{"formula": "Y4AlGaN6", "sg": "#164", "case": "1 + 1 superlattice", "xc": "DFT-PBE", "density ρ [g/cc]": 5.773, "average nearest-neighbor distance [angstrom]": 2.318, "cell parameter a [angstrom]": 3.344, "c-axis lattice parameter [angstrom]": 15.93, "average nearest-neighbor distance around Al (CN = 6) [angstrom]": 2.231, "average nearest-neighbor distance around Ga (CN = 6) [angstrom]": 2.259}
{"formula": "cadmium dichloride", "case": "isolated sheet, two layers, parallel, Cl over Cd", "xc": "DFT (LDA)", "computed band-gap energy [eV]": 3.47}
{"formula": "aluminium nitride", "expt.": "band gap 6.2 eV (wurtzite, 300 K, direct)", "xc": "RPBE", "computed band-gap energy [eV]": 3.87}
{"formula": "Al2AsP", "sg": "#156", "case": "3 + 3 superlattice", "xc": "DFT-r2SCAN", "mean atomic volume [A^3/atom]": 21.7}
{"formula": "indium(II) selenide", "case": "isolated sheet, two layers, turned 180°, Se over a hollow", "xc": "DFT (LDA)", "IP [eV]": 5.82}
{"formula": "Ti2SeS", "sg": "Pmc21", "case": "1 + 1 superlattice", "xc": "DFT-PBEsol", "average nearest-neighbor distance around S (CN = 6) [angstrom]": 2.535}
{"formula": "PdNiGe2", "sg": "#26", "xc": "MACE-MPA-0 (machine-learned potential)", "mean atomic volume [A^3/atom]": 15.1}
{"formula": "molybdenum", "xc": "DFT-r2SCAN", "average DOS within approximately ±0.4 eV of the Fermi level [states/eV per atom]": 0.578}
{"formula": "HfCo2Ge", "sg": "#123", "xc": "MACE-MPA-0 (machine-learned potential)", "formation energy per atom [eV/atom]": -0.28}
{"formula": "PtSeTe", "case": "isolated sheet, two layers, turned 180°, Te over Te", "xc": "DFT-PBE", "remark": "doubtful", "electron affinity [eV]": 4.96}
{"formula": "Pt6SbAs", "sg": "#129", "case": "2 + 2 superlattice", "xc": "DFT-PBE", "formation energy per atom [eV/atom]": -0.11}
{"formula": "SnSe2", "case": "sheet, two layers, parallel, Se over Se", "xc": "rev-vdW-DF2", "electron affinity [eV]": 5.48}
{"formula": "Mn6ZnHgCN", "sg": "P4/mmm", "case": "2 + 2 superlattice", "xc": "DFT-PBE", "mean atomic volume [A^3/atom]": 12.3}
{"formula": "HfTiSiGe", "sg": "Pmmm", "case": "1 + 1 superlattice", "xc": "DFT-PBEsol", "formation energy per atom [eV/atom]": -0.53}
{"formula": "In2SeS", "case": "isolated sheet", "xc": "PBE+D3(BJ)", "formation energy per atom [eV/atom]": -0.46}
{"formula": "dibismuth triselenide", "case": "isolated sheet", "xc": "DFT-HSE06", "IP [eV]": 6.37}
{"formula": "FeNiSeTe", "sg": "P3m1", "case": "1 + 1 superlattice", "xc": "DFT-PBEsol", "total magnetic moment per atom [μ_B/atom]": 0.56}
{"formula": "TiVCrN3", "sg": "P-3m1", "xc": "PET-OMat-S (machine-learned potential)", "C44 [GPa]": 156.8, "highest zone-center phonon frequency of the computed cell [cm-1]": 594.4, "Poisson's ratio (Hill)": 0.278, "polycrystalline longitudinal sound velocity [km s⁻¹]": 8.652, "polycrystalline transverse sound velocity [km s⁻¹]": 4.798, "elastic Debye temperature θ_D [K]": 763.7}
{"formula": "MoSTe", "case": "isolated sheet, two layers, parallel, S over Te", "xc": "DFT-HSE06", "remark": "doubtful", "IP [eV]": 3.44}
{"formula": "diindium trisulfide", "case": "isolated sheet, two layers, turned 180°, S over In", "xc": "HSEsol", "computed lowest direct bandgap [eV]": 1.850}
{"formula": "TaSiC2", "sg": "#186", "xc": "SCAN", "average DOS within approximately ±0.4 eV of the Fermi level [states/eV per atom]": 0.310}
{"formula": "InSbSe2Te", "case": "sheet, two layers, parallel, Te over In", "xc": "DFT-r2SCAN", "remark": "doubtful", "IP [eV]": 5.87}
{"formula": "Rb2SnCdI6", "sg": "#83", "xc": "DFT (LDA)", "effective mass of electrons [m₀]": 0.51}
{"formula": "plumbous chloride", "sg": "#136", "expt.": "PbCl2 (Pnma): volume 25.91 Å³/atom (diffraction)", "xc": "DFT-PBE", "mean atomic volume [A^3/atom]": 34.6}